rocksalt YP by DFT-LDA → average volume per atom 21.4 Å^3/atom; vs measured: volume 22.69 Å³/atom (diffraction)
rhombohedral CaAgSCl [R3m, No. 160] by optPBE-vdW → calculated Eg 1.68 eV